Computed values

scheelite-type YAsO₄ (I4₁/a, no. 88) by r2SCAN → bulk modulus B0 159 GPa [experiment: bulk modulus = 149 GPa (powder, 295 K, synchrotron XRD in a diamond-anvil cell)]